Computed values

Ag4AlGa3Se8 (C2) by DFT-r2SCAN → volume 24.8 Å³ per atom
EuAuTeF (P4/nmm) by DFT-r2SCAN → volume 21.9 Å³ per atom
Fe$_{2}$CoPt$_{2}$Ni$_{3}$ (Pmmm, #47), at p = 16 GPa by DFT-PBEsol → volume 11.2 Å³ per atom
Ta$_{3}$Ag (Pm-3n, #223) by vdW-DF-cx → volume 17.5 Å³ per atom
Ba3HfSnO7 (I4mm) by DFT-PBEsol → volume 15.4 Å³ per atom
dinickel boride (Ni$_{2}$B) (I4/mcm, #140) by DFT-r2SCAN → volume 8.5 Å³ per atom [measured: volume = 8.82 Å³/atom (diffraction)]
hexagonal tripotassium bismuthide (P6$_{3}$/mmc, #194) by DFT-r2SCAN → volume 45.2 Å³ per atom [measured: volume = 45.17 Å³/atom (diffraction)]
Mg$_{2}$PdO$_{3}$ (Immm, #71) by DFT-r2SCAN → volume 10.1 Å³ per atom
Ba$_{3}$Sc$_{2}$HfO$_{9}$ (P-3m1, #164), biaxially strained by -0.5% in the (0001) plane by vdW-DF-cx → volume 14.4 Å³ per atom
ZrNbCr$_{2}$Ge$_{2}$ (P4mm, #99) by PET-OMat-S (machine-learned potential) → volume 15.7 Å³ per atom
UO3 (P6/mmm) by SCAN+rVV10 → volume 13.3 Å³ per atom [measured: UO3 (Pm-3m): volume = 18.06 Å³/atom (diffraction)]
EuCuSF (P4/nmm), -1% uniaxial strain along [001] by DFT-r2SCAN → volume 16.2 Å³ per atom [measured: unstrained EuCuSF (P4/nmm): volume = 16.85 Å³/atom (diffraction)]
ordered In$_{0.6}$Ga$_{0.4}$As$_{0.6}$Sb$_{0.4}$ (Imm2, #44) by DFT-r2SCAN → volume 28.7 Å³ per atom
AuSb3O6 (P2/m), at 15 GPa by DFT-r2SCAN → volume 13.0 Å³ per atom
Cd4HgZnTe6 (P3m1) by Stillinger-Weber (force field) → volume 32.9 Å³ per atom
In$_{5}$AlP$_{6}$ (Pm, #6), biaxially strained by +2.25% in the (010) plane by MACE-MPA-0 (machine-learned potential) → volume 26.3 Å³ per atom